Computed values

| formula | symmetry | case | theory | remark | result | measured |
|---|---|---|---|---|---|---|
| Sr<sub>2</sub>RhCdN | P4/mmm | +2% [001] uniaxial strain | DFT (LDA) | - | volume per atom 21.5 Å³ per atom | - |
| AlSb | F-43m | - | SCAN | - | volume per atom 29.2 Å³ per atom | volume 28.86 Å³/atom (diffraction) |
| Sr3Al2O6 | I4/mmm | -2.4% biaxial strain in the (100) plane | DFT-PBEsol | - | calculated E<sub>gap</sub> 2.30 eV | unstrained Sr3Al2O6 (Pa-3): band gap 6.3 eV |
| Al<sub>5</sub>As<sub>3</sub>Se<sub>3</sub> | Pmm2 | pressure: 1 GPa | hybrid DFT (HSE06) | - | calculated direct band gap 2.064 eV; harmonic average of the effective mass of holes over crystal directions 0.920 m_0 | - |
| ZrMnZn3Hg | R3m | +1.6% uniaxial strain along [0001] | DFT-PBEsol | - | DOS within ~0.2 eV of E<sub>F</sub> 0.483 states/eV per atom; spin polarization near the Fermi level -29.55 %; maximum local spin moment 2.718 μB; ΔE vs. the undeformed cell 1.388 meV/atom; uniaxial stress σ (positive in tension) 1.649 GPa | - |
| ScCuF6 | R-3m | - | DFT-PBEsol | - | maximum local spin moment 1.054 μB | - |
| Ti<sub>6</sub>MoFe | I4/mmm | - | DFT (LDA) | - | DOS within ~0.2 eV of E<sub>F</sub> 1.409 states/eV per atom | - |
| Ca3SrNb2O9 | P-3m1 | - | DFT-PBEsol | - | enthalpy of formation -2.86 eV atom⁻¹ | - |
| RbScGaF<sub>7</sub> | Amm2 | -1.2% [001] uniaxial strain | hybrid DFT (HSE06) | - | volume per atom 13.6 Å³ per atom | - |
| Mg<sub>3</sub>Cu<sub>4</sub>Sn | I4/mmm | - | DFT-PBEsol | - | DOS within ~0.2 eV of E<sub>F</sub> 0.254 states/eV per atom | - |
| Ti<sub>2</sub>NiZn<sub>5</sub> | I4/mmm | (110) biaxial strain, ε = +0.5% | DFT (r2SCAN) | - | calculated E<sub>gap</sub> 0.00 eV | - |
| Ba<sub>2</sub>CdN<sub>2</sub> | I4/mmm | +1% strain along [110], no Poisson relaxation | DFT-PBEsol | doubtful | harmonic average of the effective mass of holes over crystal directions 0.665 m_0 | - |
| BaSrAu4Sn4 | P4mm | - | DFT (LDA) | doubtful: it includes the strain energy of another functional's geometry | enthalpy of formation -0.65 eV atom⁻¹ | - |
| HfZrNiCo | F-43m | using the HfZrRuCo cell parameters | DFT-PBEsol | - | DOS within ~0.2 eV of E<sub>F</sub> 1.014 states/eV per atom; Fermi velocity averaged over the Fermi surface 3.503 10⁵ m/s; spin polarization near the Fermi level 1.82 %; shear modulus (VRH average) 38.10 GPa; VRH-averaged elastic modulus E 103.9 GPa; C<sub>11</sub> 176.7 GPa | - |
| AuIn<sub>2</sub> | Pnma | (010) biaxial strain, ε = +2% | DFT (r2SCAN) | - | ⟨σ<sub>∥</sub>⟩ (tension positive) 1.423 GPa | - |
| Zr<sub>4</sub>CuAl | P4/mmm | - | DFT (r2SCAN) | - | calculated E<sub>gap</sub> 0.00 eV | - |
| N | P6<sub>3</sub>/mmc | (0001) biaxial strain, ε = +2% | r2SCAN+D3(BJ) | doubtful: two programs disagree under rev-vdW-DF2 | harmonic average of the effective mass of holes over crystal directions 2.968 m_0 | - |
| C<sub>18</sub>H<sub>10</sub>Cl<sub>2</sub>O<sub>2</sub>S<sub>2</sub> | P2<sub>1</sub>/c | - | r2SCAN+D3(BJ) | - | volume per atom 11.0 Å³ per atom | volume 11.04 Å³/atom (130 K, diffraction) |
| D024 TiPt<sub>3</sub> | - | +2.25% [0001]/[11-20] shear strain | DFT (r2SCAN) | - | mean nearest-neighbor separation 2.746 Å; min. Ti–1NN distance 2.742 Å; longest Ti bond length in the first coordination shell 2.807 Å | - |
| IrCo2Ni8 | C2/m | - | BEEF-vdW | doubtful: it includes the strain energy of another functional's geometry | enthalpy of formation 0.03 eV atom⁻¹ | - |
| Fr<sub>3</sub>NaBrCl<sub>3</sub> | Amm2 | - | DFT (r2SCAN) | doubtful | harmonic average of the effective mass of holes over crystal directions 1.469 m_0 | - |
| Pd6AuAl2 | Fmmm | - | DFT (r2SCAN) | - | calculated E<sub>gap</sub> 0.00 eV | - |
| Sr<sub>2</sub>LiAgIn<sub>4</sub>Si<sub>2</sub> | Amm2 | - | PET-OMat-S (machine-learned potential) | without LO-TO splitting | top zone-centre optical mode 443 cm⁻¹ | - |
| Li<sub>7</sub>Cu | Cmmm | - | DFT-PBEsol | doubtful | DOS within ~0.2 eV of E<sub>F</sub> 0.386 states/eV per atom | - |
| kesterite-type Cu<sub>2</sub>HgSnSe<sub>4</sub> | - | - | PET-MAD-S 1.6 (machine-learned potential) | - | C<sub>44</sub> 28.97 GPa; Hill-averaged Poisson ratio 0.347; longitudinal wave speed c<sub>L</sub> in a polycrystal 3.603 km s⁻¹; polycrystalline transverse sound velocity 1.742 km s⁻¹; Debye temperature (elastic) 200.0 K | - |
| benzene I (C<sub>6</sub>H<sub>6</sub>) | - | - | MN12-SX | - | calculated E<sub>gap</sub> 5.22 eV | band gap 8.0 eV (upper end of the quoted range of measured gaps) |
| anti-rutile Ti<sub>2</sub>N | - | -3% [001] uniaxial strain | OFR2 | - | DOS within ~0.2 eV of E<sub>F</sub> 0.462 states/eV per atom; ΔE vs. the undeformed cell 14.82 meV/atom; uniaxial stress σ (positive in tension) -13.61 GPa | - |
| Cu2C2N2SeS | Pm | - | hybrid DFT (HSE06) | - | calculated E<sub>gap</sub> 3.15 eV | - |
| MgSiO<sub>3</sub> ilmenite | - | ε<sub>biax</sub> = +3% in the (11-20) plane, all other strains zero | TASK | - | strong-absorption onset (α = 10 μm⁻¹) 8.927 eV; reflectance at 589 nm 5.446 %; real part of the complex refractive index at 589 nm 1.609; imaginary refractive index (589 nm) 0.000; real part of the complex refractive index at 193 nm 1.716; imaginary refractive index (193 nm) 0.000 | unstrained MgSiO3 (clinoenstatite): refractive index 1.654 (at 589 nm, single value for biaxial crystal) |
| CaAu<sub>4</sub>Bi<sub>2</sub> | R-3m | - | DFT (r2SCAN) | - | DOS within ~0.2 eV of E<sub>F</sub> 0.339 states/eV per atom | - |
| ZnSnAsP | I2<sub>1</sub>2<sub>1</sub>2<sub>1</sub> | +3.6% [100] uniaxial strain | PBEsol+U | - | m<sub>e</sub>* 0.04 m_0 | - |
| Sc<sub>4</sub>ZrNi<sub>5</sub> | P4/mmm | - | DFT (r2SCAN) | - | enthalpy of formation -0.46 eV atom⁻¹ | - |